Computed values

crystal  symmetry  functional  remark  ΔE$_{f}$ [eV/atom]  experiment
WTiC$_{2}$  P$\bar{4}$m2, no. 115  SCAN  -  0.02  -
B2NP  P-4m2  r2SCAN  -  -0.36  -
gamma-titanium aluminide  -  PBEsol  -  -0.41  formation enthalpy -72.7 kJ/mol
LiAsCl$_{6}$  R$\bar{3}$, no. 148  LDA  -  -1.19  -
Al$_{3}$P$_{2}$As  P3m1, no. 156  PBE  -  -0.60  -
TiTaN$_{2}$  P$\bar{3}$m1, no. 164  r2SCAN  -  -1.35  -
LiPt7  Fm-3m  MACE-MPA-0 (machine-learned potential)  -  -0.25  -
ScYGaN$_{3}$  P3m1, no. 156  PBE  doubtful: it includes the strain energy of another functional's geometry  -1.12  -